{"compound": "Tl3Bi3Te2Se4", "space_group": "P-3m1", "method": "r²SCAN", "formation energy [eV per atom]": -0.45}
{"compound": "NaZn₄SnAs₂", "space_group": "R3̄m", "method": "r²SCAN", "formation energy [eV per atom]": -0.23}
{"compound": "PaRhPd2", "space_group": "P4/mmm", "method": "PBEsol", "formation energy [eV per atom]": -0.88}
{"compound": "Ca₂PdTiO₆", "space_group": "P2₁/m", "method": "r²SCAN", "formation energy [eV per atom]": -2.55}
{"compound": "Mo₂AlB", "space_group": "P6₃/mmc", "method": "PBEsol", "formation energy [eV per atom]": -0.28}
{"compound": "Na₂Pb₂O₅", "space_group": "Cmcm", "method": "r²SCAN", "formation energy [eV per atom]": -1.30}
{"compound": "Na2PbCl6", "space_group": "P312", "method": "r2SCAN+rVV10", "formation energy [eV per atom]": -1.45}
{"compound": "Li₅Pb₆", "space_group": "Immm", "method": "r2SCAN+rVV10", "formation energy [eV per atom]": -0.26}
{"compound": "CoPdTe₄", "space_group": "C2/m", "method": "r2SCAN+rVV10", "formation energy [eV per atom]": -0.26}
{"compound": "SrNiCuSi", "space_group": "R3m", "method": "PBEsol", "formation energy [eV per atom]": -0.42}
{"compound": "TiPN₃", "space_group": "Pc", "method": "r²SCAN", "formation energy [eV per atom]": -0.96}
{"compound": "Ca₃MgN", "space_group": "P6₃/mmc", "method": "r2SCAN+rVV10", "formation energy [eV per atom]": -0.56}
{"compound": "CaNb₂O₆", "space_group": "Pbcn", "method": "r²SCAN", "formation energy [eV per atom]": -3.13, "experimental value": "formation enthalpy = -2664 kJ/mol (powder, 298.15 K)"}
{"compound": "LaBi₃O₄S₂", "space_group": "Pm", "method": "PBEsol", "formation energy [eV per atom]": -1.55}
{"compound": "Nb₃AsSe₃", "space_group": "P6₃/m", "method": "r2SCAN+rVV10", "formation energy [eV per atom]": -0.97}
{"compound": "PtHgCd2", "space_group": "P4/mmm", "method": "r²SCAN", "formation energy [eV per atom]": -0.18}
{"compound": "Ag2MnZrS4", "space_group": "Pm", "method": "r2SCAN+rVV10", "formation energy [eV per atom]": -0.97}
{"compound": "Cs₃PdClF₄", "space_group": "Cmcm", "method": "r2SCAN+rVV10", "formation energy [eV per atom]": -2.37}
{"compound": "Ti₃Ta₂Sb", "space_group": "P4/mmm", "method": "PBEsol", "formation energy [eV per atom]": -0.20}
{"compound": "Gd₂SnO₂Br₄", "space_group": "P3̄m1", "method": "r2SCAN+rVV10", "formation energy [eV per atom]": -2.35}
{"compound": "MgVO₂(PO₄)", "space_group": "P1", "method": "r²SCAN", "formation energy [eV per atom]": -2.56}
{"compound": "δ-Pd₂Al₃", "method": "r2SCAN+rVV10", "formation energy [eV per atom]": -0.79}
{"compound": "TaRhP", "space_group": "Pnma", "method": "optB86b-vdW", "formation energy [eV per atom]": -0.80}
{"compound": "BaSr₃Sb₂O", "space_group": "I4mm", "method": "r²SCAN", "formation energy [eV per atom]": -1.84}